Calculated properties

| Compound | Space group | Theory | Result | measured |
|---|---|---|---|---|
| LiZn2GaPb | I-4m2 | DFT (r2SCAN) | crystal density 6.485 g/cm³; average nearest-neighbor distance 2.702 Å; unit-cell parameter a 4.172 Å; unit-cell edge length c 12.20 Å; avg. NN distance at the Pb site (8 neighbors) 2.875 Å | - |
| YTi2Al4 | I4/mmm | DFT (r2SCAN) | crystal density 3.791 g/cm³; average nearest-neighbor distance 2.732 Å; unit-cell parameter a 6.867 Å; unit-cell edge length c 5.435 Å; avg. NN distance at the Ti site (10 neighbors) 2.810 Å | - |
| Ta2FeCoCu4 | Cmmm | DFT (r2SCAN) | crystal density 12.07 g/cm³; average nearest-neighbor distance 2.494 Å; unit-cell parameter a 4.989 Å; unit cell dimension b 8.073 Å; unit-cell edge length c 4.992 Å; avg. NN distance at the Cu site (12 neighbors) 2.619 Å | - |
| RbCaCl3 | Pm-3m | hybrid DFT (HSE06) | crystal density 2.444 g/cm³; average nearest-neighbor distance 2.924 Å; unit-cell parameter a 5.401 Å; avg. NN distance at the Cl site (2 neighbors) 2.700 Å | - |
| calcite-type InBO3 | R-3c | DFT (r2SCAN) | crystal density 5.474 g/cm³; average nearest-neighbor distance 1.538 Å; unit-cell parameter a 4.850 Å; unit-cell edge length c 15.51 Å; mean bond length at the In site for 6-fold coordination 2.174 Å | a = 4.78, c = 15.49 Å (G0_1 (calcite type)) |
| Ti3S2Se4 | P3m1 | r2SCAN+D3(BJ) | crystal density 4.622 g/cm³; average nearest-neighbor distance 2.486 Å; unit-cell parameter a 3.488 Å; unit-cell edge length c 17.86 Å; avg. NN distance at the Ti site (6 neighbors) 2.502 Å | - |
| Hf2NbPt | Fm-3m | DFT (r2SCAN) | crystal density 14.62 g/cm³; average nearest-neighbor distance 2.876 Å; unit-cell parameter a 6.642 Å; avg. NN distance at the Nb site (8 neighbors) 2.876 Å | - |
| Sc3IrGaAl2Ge2 | Amm2 | DFT (r2SCAN) | crystal density 6.331 g/cm³; average nearest-neighbor distance 2.636 Å; unit-cell parameter a 4.070 Å; unit cell dimension b 11.50 Å; unit-cell edge length c 6.678 Å; avg. NN distance at the Ir site (9 neighbors) 2.635 Å | - |
| delafossite PdCoO2 | R-3m | DFT (r2SCAN) | crystal density 8.013 g/cm³; average nearest-neighbor distance 1.919 Å; unit-cell parameter a 2.825 Å; unit-cell edge length c 17.75 Å; avg. NN distance at the Pd site (2 neighbors) 1.999 Å | a = 2.83, c = 17.745 Å (3R delafossite, powder X-ray diffraction) |
| HfTiC2 | Pmmn | DFT (r2SCAN) | crystal density 9.151 g/cm³; average nearest-neighbor distance 2.212 Å; unit-cell parameter a 3.176 Å; unit cell dimension b 4.511 Å; unit-cell edge length c 6.343 Å; avg. NN distance at the Ti site (6 neighbors) 2.221 Å | - |
| HgMgZn2SeTe3 | Pm | hybrid DFT (HSE06) | crystal density 5.646 g/cm³; average nearest-neighbor distance 2.636 Å; unit-cell parameter a 7.555 Å; unit cell dimension b 4.395 Å; unit-cell edge length c 7.655 Å; conventional unit cell angle β 108.9 ° | - |
| MgAl2O4 | Imma | DFT (r2SCAN) | crystal density 3.639 g/cm³; average nearest-neighbor distance 1.841 Å; unit-cell parameter a 5.650 Å; unit cell dimension b 5.715 Å; unit-cell edge length c 8.040 Å; Al-site bond distance averaged over the first neighbor shell 1.880 Å | MgAl2O4 (spinel, Fd-3m): density = 3.6 g/cm³ (296 K) |